First-principles data

Task: estimate the r²SCAN+rVV10 result for orthorhombic PBr5 (Pbcm, No. 57).
Answer: calculated band-gap energy 2.16 eV

Q: What does r²SCAN+rVV10 give for rhombohedral Cu3Pt3Te8 (R-3m, No. 166)?
A: The calculated band-gap energy is 0.00 eV.

Task: estimate the r²SCAN+U result for tetragonal MgFeTiO4 (P4122, No. 91).
Answer: calculated band-gap energy 1.87 eV

Q: What does r²SCAN give for cubic Ba2ZnH6 (Fm-3m, No. 225)?
A: The calculated band-gap energy is 2.18 eV.

Q: What does HSE give for triclinic C3H4KN9O3 (P-1, No. 2)?
A: The calculated band-gap energy is 3.64 eV.

Task: estimate the r²SCAN+rVV10 result for CsK4CuAs2 (P63/mmc).
Answer: calculated band-gap energy 0.69 eV

Task: estimate the HSE result for tetragonal Ca2IrPdN (P4/mmm, No. 123).
Answer: calculated band-gap energy 0.00 eV

Q: What does r²SCAN give for orthorhombic BaPd2GaAl2 (Cmcm, No. 63)?
A: The calculated band-gap energy is 0.00 eV.

Q: What does HSE give for tetragonal GdBi2O4I (P4/mmm, No. 123)?
A: The calculated band-gap energy is 2.12 eV.

Task: estimate the HSE result for Rb2Pu3VO12 (P1).
Answer: calculated band-gap energy 2.59 eV

Task: estimate the HSE result for orthorhombic Sr2ZrTe4 (Pbam, No. 55).
Answer: calculated band-gap energy 0.85 eV

Task: estimate the HSE result for Tl3La2PmS6 (C2/m) (remark: 4f levels left out).
Answer: calculated band-gap energy 2.44 eV

Task: estimate the HSE result for orthorhombic BaCeCuSe3 (Cmcm, No. 63).
Answer: calculated band-gap energy 1.98 eV

Q: What does r²SCAN+rVV10 give for hexagonal AcHBr2 (P63/mmc, No. 194)?
A: The calculated band-gap energy is 4.73 eV.

Q: What does HSE give for rhombohedral FrRa2Zn2F9 (R3m, No. 160)?
A: The calculated band-gap energy is 6.97 eV.

Task: estimate the HSE result for monoclinic Rb3Mg2NpSe6 (C2/m, No. 12).
Answer: calculated band-gap energy 1.28 eV

Q: What does r²SCAN give for rhombohedral Sc8GeP3Te4 (R-3m, No. 166)?
A: The calculated band-gap energy is 0.00 eV.

Q: What does HSE give for monoclinic NaZnSbS3 (P21/m, No. 11)?
A: The calculated band-gap energy is 2.42 eV.

Q: What does r²SCAN give for La6SnGe (P4/mmm)?
A: The calculated band-gap energy is 0.00 eV.

Task: estimate the HSE result for trigonal CaMgPt2Si2 (P-3m1, No. 164).
Answer: calculated band-gap energy 0.00 eV

Q: What does GW (G0W0@r²SCAN) give for MoO2 (Fm-3m)?
A: The calculated band-gap energy is 2.00 eV.

Q: What does HSE give for SrCrO4 (I41/amd)?
A: The calculated band-gap energy is 3.86 eV.
As measured, SrCrO4 (P21/c) has a band gap of 2.44 eV (powder, UV-visible diffuse reflectance).

Task: estimate the HSE result for monoclinic AgBO2 (Cc, No. 9).
Answer: calculated band-gap energy 2.77 eV

Q: What does r²SCAN give for Sc3Ru3Ga2B (P-62m)?
A: The calculated band-gap energy is 0.00 eV.

Task: estimate the r²SCAN result for tetragonal Si2BAs (I-42d, No. 122).
Answer: calculated band-gap energy 0.27 eV

Q: What does HSE give for KNaPtP2 (Cmcm)?
A: The calculated band-gap energy is 0.79 eV.

Q: What does r²SCAN give for hexagonal Zr2FeGa3 (P63/mmc, No. 194)?
A: The calculated band-gap energy is 0.00 eV.

Q: What does HSE give for orthorhombic BaSrMgSbAs (Cmc21, No. 36)?
A: The calculated band-gap energy is 1.62 eV.

Q: What does r²SCAN give for SrTe2O6 (P312)?
A: The calculated band-gap energy is 2.60 eV.

Q: What does r²SCAN+rVV10 give for monoclinic C6H16In2N2Se5 (C2/c, No. 15)?
A: The calculated band-gap energy is 2.06 eV.

Task: estimate the HSE result for monoclinic Zn2NpO2(PO4)2 (C2/m, No. 12).
Answer: calculated band-gap energy 3.27 eV

Task: estimate the HSE result for InGaSe3 (Cmc21).
Answer: calculated band-gap energy 1.77 eV